{"formula": "LuMn2BSi", "sg": "Cmcm", "xc": "GGA-PBE", "maximum atom-resolved spin moment [Bohr magnetons]": 1.090}
{"formula": "hexagonal Co7Si4", "sg": "P-6m2", "case": "spins alternating (11-20) planes", "xc": "LDA", "maximum atom-resolved spin moment [Bohr magnetons]": 0.673}
{"formula": "tetragonal SrMnBi2", "sg": "I-4m2", "case": "+2.25% uniaxial strain along [110], other dimensions held", "xc": "GGA-PBE", "maximum atom-resolved spin moment [Bohr magnetons]": 4.497, "experiment": "unstrained SrMnBi2 (I4/mmm): ordered moment 3.75 μB (single crystal, for Mn, 10 K, single-crystal neutron diffraction)"}
{"formula": "tetragonal Ca3Fe4Ge4", "sg": "I-42m", "xc": "GGA-PBE", "maximum atom-resolved spin moment [Bohr magnetons]": 1.670}
{"formula": "CeRh2As2", "sg": "P4/nmm", "xc": "GGA-PBE", "maximum atom-resolved spin moment [Bohr magnetons]": 0.368}
{"formula": "Sr3WV2O9", "sg": "P63/mmc", "xc": "r²SCAN", "maximum atom-resolved spin moment [Bohr magnetons]": 1.680}
{"formula": "VRu3B4", "sg": "P63/m", "xc": "GGA-PBE", "maximum atom-resolved spin moment [Bohr magnetons]": 0.000}
{"formula": "CdCr2O5", "sg": "Cmcm", "xc": "r²SCAN", "maximum atom-resolved spin moment [Bohr magnetons]": 2.150}
{"formula": "cubic barium ruthenate", "xc": "HSEsol", "remark": "doubtful", "maximum atom-resolved spin moment [Bohr magnetons]": 1.096}
{"formula": "orthorhombic HfMnAl", "sg": "Amm2", "xc": "GGA-PBE", "maximum atom-resolved spin moment [Bohr magnetons]": 2.340}
{"formula": "monoclinic CrMnO4", "sg": "P2_1/m", "xc": "GGA-PBEsol", "maximum atom-resolved spin moment [Bohr magnetons]": 2.796}
{"formula": "orthorhombic MgFeF4", "sg": "Cmmm", "case": "-2.25% uniaxial strain along [001], other dimensions held", "xc": "GGA-PBEsol", "maximum atom-resolved spin moment [Bohr magnetons]": 3.576, "elastic strain energy [meV/atom]": 3.513, "uniaxial stress (tension positive) [GPa]": -3.440}
{"formula": "trigonal VSSe", "sg": "P3m1", "xc": "HSE06", "remark": "doubtful", "maximum atom-resolved spin moment [Bohr magnetons]": 1.280}
{"formula": "V6Co6B", "sg": "Fd-3m", "xc": "GGA-PBE", "maximum atom-resolved spin moment [Bohr magnetons]": 0.000}
{"formula": "CrVO4-type PVO4", "sg": "Cmcm", "case": "-2.4% uniaxial strain along [100]", "xc": "GGA-PBE", "remark": "not the ground state", "maximum atom-resolved spin moment [Bohr magnetons]": 1.504, "elastic strain energy [meV/atom]": 4.398, "uniaxial stress (tension positive) [GPa]": -5.257, "experiment": "unstrained PVO4 (Cmcm): ordered moment 0.8 μB (for V, 2 K, neutron powder diffraction)"}
{"formula": "NaCrSe2", "sg": "R-3m", "xc": "HSE06", "maximum atom-resolved spin moment [Bohr magnetons]": 3.248, "experiment": "ordered moment 2.3 μB (for Cr, neutron diffraction)"}
{"formula": "Li2MnF6", "sg": "P-3m1", "case": "+2% biaxial strain in the (0001) plane", "xc": "GGA-PBEsol", "maximum atom-resolved spin moment [Bohr magnetons]": 2.730, "elastic strain energy [meV/atom]": 1.832, "mean in-plane stress σ∥ (positive = tensile) [GPa]": 2.115}
{"formula": "tetragonal KLaRu2O6", "sg": "P4/mmm", "xc": "r²SCAN", "remark": "doubtful", "maximum atom-resolved spin moment [Bohr magnetons]": 0.031}
{"formula": "rhombohedral AgFeC2O6", "sg": "R-3", "case": "-3% uniaxial strain along [0001], other dimensions held", "xc": "PBE0", "remark": "not the ground state", "maximum atom-resolved spin moment [Bohr magnetons]": 4.114}
{"formula": "tetragonal LiAsCr4O8", "sg": "I-4m2", "case": "+1% biaxial strain in the (001) plane, other dimensions held", "xc": "GGA-PBEsol", "maximum atom-resolved spin moment [Bohr magnetons]": 2.264, "elastic strain energy [meV/atom]": 2.150, "mean in-plane stress σ∥ (positive = tensile) [GPa]": 3.430}
{"formula": "cubic Cs2OsBr6", "sg": "Fm-3m", "xc": "GGA-PBEsol", "maximum atom-resolved spin moment [Bohr magnetons]": 1.164}
{"formula": "hexagonal Lu4Mn5Fe3", "sg": "P6_3/mmc", "xc": "GGA-PBE", "maximum atom-resolved spin moment [Bohr magnetons]": 1.830}
{"formula": "orthorhombic HfV3O8", "sg": "Pmmm", "case": "+4.5% biaxial strain in the (001) plane", "xc": "GGA-PBEsol", "maximum atom-resolved spin moment [Bohr magnetons]": 1.150, "mean in-plane stress σ∥ (positive = tensile) [GPa]": 20.57}
{"formula": "tetragonal HfVO4", "sg": "P-4m2", "case": "at 20 GPa", "xc": "LDA+U", "maximum atom-resolved spin moment [Bohr magnetons]": 0.862}
{"formula": "hexagonal VCrRh2B2", "sg": "P-62m", "xc": "GGA-PBE", "maximum atom-resolved spin moment [Bohr magnetons]": 0.000}
{"formula": "orthorhombic NaV2O5", "sg": "Pmmn", "xc": "GGA-PBEsol", "maximum atom-resolved spin moment [Bohr magnetons]": 0.347}
{"formula": "hexagonal KFeZn3F9", "sg": "P-6c2", "xc": "r²SCAN", "maximum atom-resolved spin moment [Bohr magnetons]": 3.710}
{"formula": "orthorhombic MgFeO2", "sg": "Pmmm", "case": "+1% biaxial strain in the (001) plane, other dimensions held", "xc": "r²SCAN", "maximum atom-resolved spin moment [Bohr magnetons]": 3.531}
{"formula": "tetragonal ZnFeO2", "sg": "P4/mmm", "xc": "HSE06", "maximum atom-resolved spin moment [Bohr magnetons]": 3.559}
{"formula": "guyanaite (HCrO2)", "sg": "Pmn2_1", "xc": "r²SCAN", "remark": "not the ground state", "maximum atom-resolved spin moment [Bohr magnetons]": 2.922}
{"formula": "monoclinic manganese phosphorus trisulfide (MnPS3)", "sg": "C2/m", "xc": "r²SCAN", "maximum atom-resolved spin moment [Bohr magnetons]": 4.355, "experiment": "ordered moment 4.43 μB (for Mn, by neutron diffraction)"}
{"formula": "monoclinic ordered Cd2MnSe1.5Te1.5", "sg": "Pm", "case": "-2.4% biaxial strain in the (001) plane", "xc": "HSE06", "maximum atom-resolved spin moment [Bohr magnetons]": 4.498}